Computed values

* ordered Cd3As1.5P0.5 in R-3m: PET-MAD-S 1.6 (machine-learned potential) volume 25.3 Å³ per atom
* 1T-vanadium(IV) telluride, +2% axial strain in the [0001] direction: DFT-LDA volume 24.0 Å³ per atom [observed: unstrained VTe2 (C2/m): volume 24.47 Å³/atom (diffraction)]
* Gd7Ni5In6Ge3 in P-6: PBE+U net moment 2.40 μB per atom
* PtNiGeSi in Pm: GGA-PBE energy of formation -0.48 eV per atom
* ZrNbN2 in Imma, +0.5% uniaxial strain along [100]: r²SCAN volume 11.4 Å³ per atom
* orthorhombic perovskite sodium magnesium trifluoride: GGA-PBEsol mean electron mass 0.54 electron masses
* GaBN2 in Pmm2, under 1.5 GPa pressure: rev-vdW-DF2 volume 10.9 Å³ per atom
* ordered PbTi0.5Hf0.5O3 in Pmm2, (001) biaxial strain, ε∥ = -3%, ε⊥ = 0: PET-OMat-S (machine-learned potential) energy relative to the unstrained cell 26.52 meV/atom, mean in-plane stress, positive in tension -10.91 GPa